Computed values

We ran DFT-r2SCAN on tetragonal LiGaSiTe4 (#82) and found that its formation energy from the elements is -0.47 eV atom⁻¹. When hexagonal ZrIr3B2 (#191) is calculated with DFT-r2SCAN, the theoretical band-gap energy is 0.00 eV. We ran DFT-r2SCAN on kalsilite KAlSiO4 (#159) and found that its ion-clamped dielectric constant is 2.37. We ran at 0 K, r2SCAN on triclinic Na6Nb3SbO4(PO4)6 (#1) and found that its largest clamped electro-optic coefficient is 18.01 pm/V, its clamped n³r along the optimal direction is 112.0 pm/V and its highest ratio of constant-strain n³r to relative permittivity along the field is 6.39 pm/V. We ran DFT-r2SCAN on trigonal Ga6Ge2SiS3 (#156) and found that its net magnetization is 0.00 μB per atom. We ran DFT-r2SCAN on marcasite-type OsP2 (#58) and found that its calculated density is 9.44 g/cc, its energy relative to the most stable decomposition products is -129 meV per atom and its cohesive energy (E_coh) is 5.57 eV atom⁻¹. Measurements on it find a density of 9.541 g/cm³ (x-ray). We ran DFT-r2SCAN on tetragonal K3(N3)2Cl (#123) and found that its atomic volume is 19.4 Å³ per atom. We ran strained cells' levels (r2SCAN, without spin-orbit coupling) on cubic ordered Cd0.25Zn0.75S (#215) and found that its hole deformation potential is 1.9 eV. When cubic Sc2Ir6P (#225) is calculated with DFT-r2SCAN, the net magnetization is 0.00 μB per atom. We ran DFT-HSE06 on orthorhombic Pb3Br2Cl4 (#19) and found that its theoretical minimum direct band gap is 4.63 eV. When orthorhombic RbH (#63) is calculated with DFT-HSE06, the theoretical minimum direct band gap is 3.78 eV, the calculated density is 2.79 g/cc and the energy relative to the most stable decomposition products is 50 meV per atom. In experiments on RbH (Fm-3m), the band gap is 4.91 eV (powder, optical transmission). In experiments on RbH (rock salt, Fm-3m), the density is 2.59 g/cm³ (X-ray density). When orthorhombic NaAlP2S6 (#43) is calculated with DFT-r2SCAN, the atomic volume is 23.7 Å³ per atom. When Sr2PtZnGe2 (P-6m2) is calculated with r2SCAN+rVV10, the atomic volume is 24.1 Å³ per atom. When orthorhombic CsK3AuBi (#63) is calculated with DFT-HSE06, the theoretical band-gap energy is 0.90 eV. We ran DFT-r2SCAN on rhombohedral Sc2Be2P3 (#166) and found that its calculated density is 3.08 g/cc, its energy relative to the most stable decomposition products is 0 meV per atom, its cohesive energy (E_coh) is 4.79 eV atom⁻¹ and its DOS at EF is 0.18 per eV per atom. We ran DFT-r2SCAN on Pr3Sc2Ga3O12 (Ia-3d) (remark: 4f moments left out) and found that its net magnetization is 0.00 μB per atom. When verneite (Na2Ca3Al2F14) is calculated with DFT-HSE06, the theoretical band-gap energy is 9.60 eV. We ran r2SCAN+rVV10 on orthorhombic NaBa2O (#67) and found that its atomic volume is 44.4 Å³ per atom. We ran DFT-r2SCAN on tetragonal Cu2SiSe4 (#121) and found that its formation energy from the elements is -0.29 eV atom⁻¹. We ran DFT-r2SCAN on orthorhombic ScGaH (#63) and found that its net magnetization is 0.00 μB per atom. We ran r2SCAN+rVV10 on tetragonal Ba5Te4I6 (#85) and found that its formation energy from the elements is -1.80 eV atom⁻¹. When orthorhombic Y2B3C2 (#65) is calculated with DFT-r2SCAN, the atomic volume is 12.1 Å³ per atom. Measurements on Y2B3C2 (Cmmm) find a volume of 12.16 Å³/atom (diffraction). We ran optB86b-vdW on tetragonal ZrSiTe (#129) and found that its calculated density is 6.34 g/cc and its DOS at EF is 0.13 per eV per atom. As measured, ZrSiTe (P4/nmm) has a density of 6.309 g/cm³ (tetragonal, X-ray density from lattice parameters). We ran optB86b-vdW on NH4(Cl2)(HCl)Cl (Cm) and found that its atomic volume is 14.7 Å³ per atom. We ran DFT-r2SCAN on tetragonal BiBeO2F (#99) and found that its theoretical band-gap energy is 3.35 eV. We ran r2SCAN, of the electrons alone on tetragonal LiBe2GaS4 (#82) and found that its refraction index is 2.218 and its linear birefringence is 0.028. When orthorhombic CaCoSi2 (#63) is calculated with DFT-r2SCAN, the calculated density is 3.88 g/cc, the energy relative to the most stable decomposition products is 69 meV per atom, the cohesive energy (E_coh) is 4.51 eV atom⁻¹ and the DOS at EF is 0.53 per eV per atom. When PtPoTe (P-3m1) is calculated with r2SCAN+rVV10, the formation energy from the elements is -0.35 eV atom⁻¹. When orthorhombic MgCuAs (#62) is calculated with DFT-r2SCAN, the calculated density is 5.56 g/cc, the energy relative to the most stable decomposition products is 15 meV per atom and the cohesive energy (E_coh) is 3.26 eV atom⁻¹. When Li4Si2B2O9 (P1) is calculated with G₀W₀@r2SCAN, the theoretical smallest direct gap from G0W0 with spin-orbit coupling is 10.00 eV and the theoretical difference between the direct and fundamental band gaps (G0W0+SOC) is 0.26 eV. We ran r2SCAN+rVV10 on In2Te3 (Cc) and found that its net magnetization is 0.00 μB per atom. We ran DFT-HSE06 on monoclinic BeAs2O6 (#5) and found that its theoretical minimum direct band gap is 5.29 eV.